Computed values

crystal	space group	case	method	result	experimental value
L21 Fe2TiAl(110)	-	-	r2SCAN meta-GGA	specific surface energy 2.11 J m-2	-
NbCr2C2	R-3m	-	r2SCAN meta-GGA	ΔEf -0.22 eV per atom	-
1T-VSe2	P-3m1	scheme: MBD-FI, parts: layers	HSE06+TS (on r2SCAN+rVV10's structures)	HSE06+TS exfoliation energy 31.1 meV/Å²	-
Bi2S5	P1	-	r2SCAN+rVV10	ΔEf -0.30 eV per atom	-
CoSc2VN4	P-1	-	r2SCAN meta-GGA	largest site-resolved magnetic moment 1.98 μ_B; μ_0M_s 0.00 T; FM stabilisation energy against the most favourable competing order -60 meV per magnetic atom	-
KNaVMoO6	P4/nmm	(111) surface	r2SCAN meta-GGA	workfunction 4.51 eV	-
BaCrMoTe4	P-1	-	r2SCAN meta-GGA	mean atomic volume 31.3 Å³/atom	-
Ca2ZrS4	Pbam	(111) surface	r2SCAN+rVV10	specific surface energy 0.73 J m-2	-
Ag2CuSbO4	P2/c	non-spin-polarized	r2SCAN+rVV10	ΔEf -0.84 eV per atom	-
ZnAl2S4	Cm	-	r2SCAN meta-GGA	mean atomic volume 23.2 Å³/atom	ZnAl2S4 (Fd-3m): volume = 17.88 Å³/atom (diffraction)
Th7Hf3O20	P1	-	r2SCAN meta-GGA	ΔEf -4.04 eV per atom	-
CuReN2	P6_3/mmc	-	derived from the RPA on the volume (on r2SCAN's orbitals)	density (RPA) 10.77 g/cc	-